CdMg4S4Se (space group I-4m2), -3% biaxial strain in the (110) plane
functional: PBEsol+D3
energy relative to the unstrained structure: 6.731 meV per atom
avg. in-plane stress (+ = tension): -1.605 GPa

F3 Sb1 (space group Cmcm)
functional: r2SCAN+D3(BJ)
atomic volume: 14.3 Å³/atom
experiment: F3 Sb1 (Ama2): volume = 16.76 Å³/atom (diffraction)

Nb1 O4 Sc1 (space group C2/m)
functional: HSE06
atomic volume: 13.6 Å³/atom

F6 Ge1 In1 Li1 (space group P312)
functional: LDA
atomic volume: 14.2 Å³/atom

Ag1 Ga1 Zr1 (space group I4mm)
functional: LDA
average DOS within approximately ±0.2 eV of the Fermi level: 0.409 states/eV per atom
average Fermi velocity: 5.128 10⁵ m/s

Al5 As3 In1 Sb3 (space group P3m1), -1.5% isotropic strain within the (112̄0) plane
functional: HSE06
computed band gap: 1.04 eV

Ga2 Se3 Te1 Tl2 (space group R3m), +0.8% isotropic strain within the (0001) plane
functional: r2SCAN+D3(BJ)
a-axis lattice constant: 4.052 Å
c-axis length: 49.53 Å
calculated density: 6.455 g cm⁻³
average nearest-neighbor distance: 2.611 Å
shortest Tl nearest-neighbour distance: 2.700 Å
longest center-to-vertex distance in the Tl coordination polyhedron: 2.833 Å

half-Heusler ZrPdGe
functional: PET-OMat-S (machine-learned potential)
formation energy: -0.78 eV/atom